Calculated properties

Calculations on the (111) Rh surface (4.4 Å film) with SevenNet-l3i5 (machine-learned potential) yield a surface energy of 1.68 J/m2.

Calculations on the (001) α-PbO2-type SnO2 surface (7.9 Å film) with r²SCAN yield an ionization potential of 7.49 eV. Experimentally, SnO2 (P42/mnm) has an ionisation energy of 8.6 eV.

Calculations on AlMoB MAB phase with MACE-MPA-0 (machine-learned potential) yield a formation energy of -0.47 eV/atom. Experimentally, AlMoB (Cmcm) has a formation enthalpy of -132 kJ/mol (layered orthorhombic AlMoB, ceramic, 298 K, thermal analysis and calorimetry with literature data for MoB and Al).

Calculations on trigonal MoSiC2 (No. 156) with PW91 yield a calculated band gap of 0.00 eV.

Calculations on a thin (111)-oriented layer of TiH2 (about 10 Å thick) with PBEsol yield a density of states within about 0.2 eV of the Fermi level of 0.743 states/eV per atom.

With PBE, we obtain for the neutral v_Pt defect in orthorhombic PtHfSi (No. 62) (24-atom cell, from the pure elements) a formation energy of 2.92 eV.

With r²SCAN, we obtain for LiV2O5 (Pnma) a lattice constant a of 7.613 Å, a lattice constant b of 6.559 Å and a lattice constant c of 7.498 Å. Experiment gives it a = 9.702, b = 3.607, c = 10.664 Å (diffraction, on the paper's own axes).

Calculations on HfZr (R-3m) with vdW-DF-cx (remark: doubtful: it includes the strain energy of another functional's geometry) yield a formation energy of 0.07 eV/atom.

Calculations on a two-dimensional structure of Bi2BrI5 with LDA (VWN) yield a calculated band gap of 2.51 eV.

Calculations on a (110) film of VPtSi (about 8 Å thick (on the ordered crystal's own axes)) with RPBE yield a work function of 4.41 eV.

Calculations on the (11-20) trigonal ZnCd2STe2 surface (No. 156) (4.3 Å film) with PBEsol yield an ionization potential of 5.54 eV.

With LAK, we obtain for Au substituting for Ni in NiO (R-3m) (1 in 14) (remark: doubtful: it includes the strain energy of another functional's geometry) a substitution energy of 5.23 eV.